G0W0 from r²SCAN gives β-NaFeO2-type MgSiN$_2$ (start: r²SCAN) a G0W0-corrected r2SCAN minimum direct band gap of 6.75 eV and an offset of the smallest direct gap above the band gap in G0W0 starting from r2SCAN of 0.45 eV. Experimentally, MgSiN2 (Pna21) has a smallest direct gap of 6.35 eV (film, optical transmittance).
r²SCAN+rVV10 gives CsGaTe$_2$ [C2/c, no. 15] a computed E$_{gap}$ of 1.65 eV.
r²SCAN+rVV10 gives Zn$_2$BeO$_3$ [Cmc2$_1$, no. 36] a formation energy per atom of -2.10 eV atom⁻¹.
r²SCAN+rVV10 gives KTeF$_5$ [Pbcm, no. 57] a formation energy per atom of -2.61 eV atom⁻¹.
r²SCAN, quasi-harmonic to first order gives ZrAgIn$_2$ [P4/mmm, no. 123] a direction-averaged linear expansion coefficient α$_L$(300 K) computed with the r2SCAN functional of 13.8 10⁻⁶/K, an average linear thermal expansion coefficient from 300 to 1000 K calculated with r2SCAN of 14.2 10⁻⁶/K, an average Grüneisen parameter at 300 K (r2SCAN) of 2.01 and an α$_V$ B$_T$ (300 K, r²SCAN) of 3.92 MPa/K.
DFT-r2SCAN predicts that Fe$_3$GaSi$_2$ [P-3m1, no. 164] has a shear modulus μ of 141 GPa and a Young's modulus of 356 GPa.
DFT-r2SCAN predicts that Nd$_2$HgO$_4$ [C2/m, no. 12] has a shear modulus μ of 45 GPa and a Young's modulus of 119 GPa.
r²SCAN+rVV10 predicts that Ag$_8$MnSn$_3$Te$_4$S$_8$ [Fmm2, no. 42] has a computed E$_{gap}$ of 0.00 eV.
DFT-r2SCAN gives Cd24Zn7MnO32 [Cm] a highest magnetic moment on any atom of 3.62 μB, a saturation magnetisation μ_0M_s of 0.00 T, an absolute spin polarisation at the Fermi level of 0.00 % and an energy change from FM to the most stable non-FM ordering of -5 meV per magnetic atom.
r²SCAN+rVV10 gives NaTeF$_5$ [Pnma, no. 62] a calculated density of 3.97 g/cm^3, an energy relative to competing phases of -40 meV per atom and a cohesive energy of the solid of 3.70 eV atom⁻¹.
r²SCAN+U predicts that Sr16Sc7TiW8O48 [P-1] has a compression modulus of 163 GPa.
DFT-r2SCAN predicts that Cu$_3$In$_2$ [P-3m1, no. 164] has a compression modulus of 100 GPa.